DFT results

- InHg₃AsSF₄ (space group #156): DFT (r2SCAN) theoretical bandgap 1.77 eV
- PKU-5 (Al4B6O15): a fit to the RPA's screening (on r2SCAN's bands) range-separation parameter of the model dielectric function 1.44 Å⁻¹
- WCu₂O₄ (space group #13): DFT (r2SCAN) bulk modulus B0 60 GPa
- AlGeTe (space group #166), temperature: 300, carriers: holes, doping: 19: DFT (r2SCAN) μh (AMSET, 300 K, second-best axis) 151 cm²/(V s), ratio of POP to total scattering rate for holes in the pristine crystal at T = 300 K 79 %, intrinsic hole–polar-phonon scattering rate at 300 K 11.8 per ps, hole mobility at p = 10¹⁹ cm⁻³ and 300 K (AMSET) 130 cm²/(V s), AMSET electrical conductivity at 300 K for a hole concentration of 10¹⁹ cm⁻³ 209 S/cm, hole deformation potential Ξh 3.3 eV
- LiGeBO4 (space group I-4): DFT (r2SCAN) density ρ 3.67 g cm⁻³, formation energy ΔEcp relative to the most competing phases -16 meV atom⁻¹, cohesion energy 5.55 eV/atom
- TaSnS₃ (space group #1): r2SCAN+rVV10 density ρ 6.29 g cm⁻³, formation energy ΔEcp relative to the most competing phases 15 meV atom⁻¹, cohesion energy 5.13 eV/atom, electronic density of states at the Fermi level N(EF) 0.38 per eV per atom
- TaHfAlO₆ (space group #102): DFT (r2SCAN) heat of formation -3.36 eV/atom
- TlLa2BiO7 (space group P4122): DFT (r2SCAN) mean atomic volume 15.3 Å³ per atom
- tetragonal lithium manganese(III) oxide: r2SCAN+U net magnetization 0.00 μB/atom
- scheelite zirconium germanate: DFT (r2SCAN) ε_elec from r2SCAN 4.53
- AlSiCN (space group Pmc21): DFT (r2SCAN) modulus of rigidity (G) 163 GPa, modulus of elasticity in tension 391 GPa
- Mo₂CsO₆ (space group #65): DFT (r2SCAN) bulk modulus B0 98 GPa
- In4AsP3 (space group Amm2): r2SCAN+rVV10 net magnetization 0.00 μB/atom
- CrGa4 (space group Im-3m), (110) surface, no spin: DFT (r2SCAN) work function φ 3.91 eV
- GeSi9 (space group I-4): DFT (r2SCAN) mean atomic volume 20.4 Å³ per atom
- Na₂CaSiO₄ (sodium calcium orthosilicate) (space group #198): DFT (r2SCAN) heat of formation -2.67 eV/atom
- hcp iridium (space group #194): DFT (PBEsol) modulus of rigidity (G) 162 GPa, modulus of elasticity in tension 427 GPa; vs observed: Ir (Fm-3m): shear modulus 214 GPa; Ir (fcc, Fm-3m): Young's modulus 530 GPa (298 K, annealed)
- ReMnSbO₇(0001) slab (space group #147): HSE06, as a correction to r2SCAN+U+rVV10 HSE06 ionization potential 8.75 eV, HSE06 electron affinity of the most stable surface 5.61 eV
- SnPdTh(210) slab (space group #216): DFT (r2SCAN) specific surface energy 1.42 J/m2
- Y2MgNiO6 (space group R-3): r2SCAN+U density ρ 5.60 g cm⁻³, formation energy ΔEcp relative to the most competing phases 53 meV atom⁻¹
- Zn₃MgO₄ (space group #31): the study of doping limits (r2SCAN, against HSE06's band edges) EF − EV at the p-type doping limit 0.22 eV, n-type dopability limit below the conduction-band minimum (CBM) -1.46 eV
- ThSc₂CsAsTe₃ (space group #160): DFT (r2SCAN) heat of formation -1.43 eV/atom
- AlV₂B₆ (space group #191): DFT (r2SCAN) density ρ 4.46 g cm⁻³, cohesion energy 6.07 eV/atom, electronic density of states at the Fermi level N(EF) 0.268 per eV per atom
- ZnMg₂Rb₃As₃ (space group #59): HSE06+D3 mean atomic volume 25.7 Å³ per atom
- Ti₄N₅(001) slab (space group #87): DFT (PBEsol) work function φ 4.01 eV
- Ta₃Ca₂KO₁₀ (space group #11), no spin: DFT (r2SCAN) density ρ 6.13 g cm⁻³, cohesion energy 6.76 eV/atom
- CuLiO₂ (space group #62): hybrid DFT (HSE06) theoretical bandgap 2.48 eV
- Co₄YB(10-10) slab (space group #191): DFT (r2SCAN) specific surface energy 2.14 J/m2
- InVO4 (space group Cmcm), (112) surface: r2SCAN+rVV10 specific surface energy 0.98 J/m2
- FeMn₂B₂ (space group #127): DFT (r2SCAN) area fraction of {001} facets in the Wulff shape 4 %
- InAlSe2 (space group C2/c): r2SCAN+rVV10 modulus of rigidity (G) 7 GPa, modulus of elasticity in tension 19 GPa
- Ta₂O₅ (tantala) (space group #15): hybrid DFT (HSE06) mean atomic volume 13.8 Å³ per atom; vs observed: Ta2O5 (Pmmm): volume 12.73 Å³/atom (diffraction)